With PBEsol, we obtain for AgScInAl (space group Pmmm) a volume of 18.9 Å3/atom.
Calculations on σ-Ni2P2O7 with PBEsol (remark: not the ground state) yield a volume of 10.2 Å3/atom. Measurements on Ni2P2O7 (P21/c) find a volume of 10.68 Å³/atom (diffraction).
With revTPSS, we obtain for Ta2Ni5Pd5 (space group Pmmm) an electronic DOS in a window of about ±0.4 eV centered on the Fermi energy of 0.795 states/eV per atom.
With HSE06, we obtain for LiNaAl2Se4 (space group I-42m) an electron band mass of 0.23 m_0.
With PBEsol, we obtain for CsAgSe (space group Cmcm) a calculated lowest direct band-gap energy E_dir of 1.825 eV.
Calculations on C4H10N2O4 (space group P212121) with HSE06+D3 yield an a-axis length of 5.600 Å, a unit cell dimension b of 9.542 Å, a c-axis length of 11.65 Å, a calculated density of 1.602 g/cm^3, a nearest-neighbor distance averaged over all atoms of 1.092 Å and a shortest H–X distance (X in the first shell) of 0.975 Å. Experiment gives it a = 5.593, b = 9.827, c = 11.808 Å (diffraction, on the paper's own axes).
Calculations on LaIBr (space group P2_1/m) with HSE06+D3(BJ) yield a volume of 34.2 Å3/atom.
Calculations on 1T-Lu2CCl2 (space group P-3m1) with mBEEF yield an electron band mass of 0.48 m_0.
With PET-OMAD-S+D3(BJ) (machine-learned potential), we obtain for GaAl5P4As2 (space group Cm) (+1% biaxial strain in the (001) plane) a volume of 20.9 Å3/atom.
Calculations on Hf2IrPtCu2Al2 (space group P-4m2) with PBEsol yield a formation energy per atom of -0.70 eV/atom.
With LDA, we obtain for MoSi2-type Ti2Pd (space group I4/mmm) (+1% uniaxial strain along [001]) an electronic DOS in a window of about ±0.2 eV centered on the Fermi energy of 0.676 states/eV per atom and a mean Fermi speed of 3.944 10⁵ m/s.
Calculations on CeCu2BiO2Se2 (space group P4mm) with PBEsol+U yield an electronic DOS in a window of about ±0.2 eV centered on the Fermi energy of 1.159 states/eV per atom, a spin polarization around the Fermi energy of 93.12 % and a largest single-site spin moment (m_max) of 0.798 μ_B.